AgIn<sub>2</sub>La in R3m, on the lattice of SrAgIn2
functional: r²SCAN
density of states within about 0.2 eV of the Fermi energy: 0.680 states/eV per atom
avg. Fermi velocity v<sub>F</sub>: 3.672 10⁵ m/s
Drude ħω_p (rms average over x, y and z): 3.398 eV
basal-plane Drude plasma energy ħω_p: 3.707 eV
Drude plasma energy ħω_p along the c axis: 2.677 eV
orientationally averaged ρλ figure of merit: 19.12 10⁻¹⁶ Ω m²

8H-carborundum in P6<sub>3</sub>mc, at 4 GPa
functional: r²SCAN
remark: without LO-TO splitting
ω<sub>max</sub>(Γ): 983 cm-1
measured: SiC (3C (zinc blende), F-43m) at ambient pressure: highest zone-centre phonon = 797.5 cm⁻¹ (292 K, FTIR reflectance)